crystal  space group  system  measured  method  remark  result
(010) Sb2Sr surface  P2_1/m  13.0 Å thick  -  DFT (PBEsol)  -  calculated bandgap energy 0.00 eV
FeO4V-IV  -  -  FeO4V (P-1): ordered moment = 4.51 μB (for Fe, the largest of three sites, along the ellipse's major axis, at 2 K, by neutron diffraction)  DFT (PBEsol)  not the ground state; doubtful: the moment doesn't fit the electron count, so bands are partly filled on this k-mesh  largest on-site spin moment 3.612 μB
AlCuIrZr  F-43m  -  -  OFR2  -  electronic density of states near the Fermi level (within about 0.4 eV) 0.604 states/eV per atom
chalcopyrite P2SiZn  I-42d  nickel at the zinc position (Ni(Zn)), on 1 of 8 sublattice sites  P2SiZn (chalcopyrite, I-42d): band gap = 2.1 eV (earlier experiments on single crystals)  HSE06 hybrid DFT  doubtful  calculated largest energy gap near the Fermi level 0.826 eV
(010) O2Ta surface  P2_1/c  9.6 Å thick  -  r²SCAN+D3(BJ)-ATM  -  γ_surf 1.48 J/m^2
Ag4Zr  I4/m  -  -  v2-sregTM  -  electronic density of states near the Fermi level (within about 0.2 eV) 0.428 states/eV per atom
MnSe  P4/nmm  -  -  r²SCAN+rVV10  -  electronic density of states near the Fermi level (within about 0.4 eV) 0.003 states/eV per atom; largest on-site spin moment 4.069 μB
B3ReU  P6_3/mmc  -  -  r²SCAN+SOC  -  electronic density of states near the Fermi level (within about 0.4 eV) 0.669 states/eV per atom
CoCu4  -  slab cut parallel to the (0001) plane, roughly 10 Å in thickness, corresponding to a {111} face of the cubic parent  -  HSE06 hybrid DFT  -  electronic density of states near the Fermi level (within about 0.2 eV) 0.281 states/eV per atom; degree of spin polarisation around EF -15.90 %; largest on-site spin moment 2.040 μB
Ag4AlCu3  P3m1  cadmium at the aluminum position (Cd(Al)), on 1 of 4 sublattice sites  -  r2SCAN meta-GGA  -  ΔE_sub 0.45 eV
(110) CoRh2Se6 surface  C2/m  3.6 Å thick  -  DFT (PBEsol)  -  E_vac − EF 4.85 eV
Co2Ni  -  slab cut parallel to the (001) plane, ≈10-Å-thick layer, film plane {100} in the underlying cubic frame, outermost Co exchanged for Ru  -  HSEsol  doubtful  E_vac − EF 4.73 eV
Nb2CuAl3  P63/mmc  -  -  r²SCAN+rVV10  -  electronic density of states near the Fermi level (within about 0.4 eV) 0.312 states/eV per atom
BaMn2O14Si4Sr2  C2  neutral vacancy on the manganese sublattice (V(Mn)) (4-fold site), simulation box of 46 atoms  -  HSE06 hybrid DFT  doubtful: the result may have an error that comes from the set-up or the analysis  average displacement of first-nearest-neighbor atoms away from the defect site 0.141 Å
In3S6Sb  P2_1/m  silicon at the antimony position (Si(Sb)), on 1 of 4 sublattice sites  -  HSE06 hybrid DFT  -  calculated largest energy gap near the Fermi level 1.440 eV; calculated highest occupied to lowest unoccupied eigenvalue gap 1.440 eV; total spin moment per cell 1 μB; largest on-site spin moment 0.276 μB
Au3RbSi  R3m  -  -  SevenNet-0 (machine-learned potential)  -  average volume per atom 24.5 Å³ per atom